Crystal & Space group & Case & experimental value & Method & Remark & Cell volume per atom [Å³/atom] \\
\hline
Al1 Fe3 Si2 & P4/mmm & - & - & r2SCAN meta-GGA & - & 11 \\
Ca2Na2SeTeF2 & P4mm & - & - & HISS & - & 21 \\
Ga2 In1 N3 & Imm2 & - & - & r2SCAN meta-GGA & - & 13 \\
Ga4 Mg1 V2 & I4/mmm & - & - & DFT (PBEsol) & - & 15 \\
As1 P3 & R3 & - & - & DFT (PBEsol) & - & 19 \\
Cu2 Ge1 S2 Te1 & Imm2 & [010] axis strained uniaxially by -1% & - & r2SCAN-L & - & 21 \\
Ga1 Rh4 Sc2 Zn1 & P4/mmm & - & - & MACE-MPA-0 (machine-learned potential) & - & 15 \\
Au2 Sr1 Zn1 & R3̄m & - & - & SevenNet-l3i5 (machine-learned potential) & - & 24 \\
Co1 Cu6 Pt5 & P6̄2m & - & - & HSE06 hybrid DFT & doubtful & 14 \\
Cl4 Cs2 I2 Te1 & I4/mmm & pressurized to 4.5 GPa & - & r2SCAN meta-GGA & - & 31 \\
Mo2 Re1 S3 Se2 Te1 & Cm & - & - & vdW-DF3-opt1 & - & 20 \\
Au1 Zn1 & P2₁3 & - & Au1 Zn1 (Pm-3m): volume 16.23 Å³/atom (diffraction) & r2SCAN meta-GGA & - & 16 \\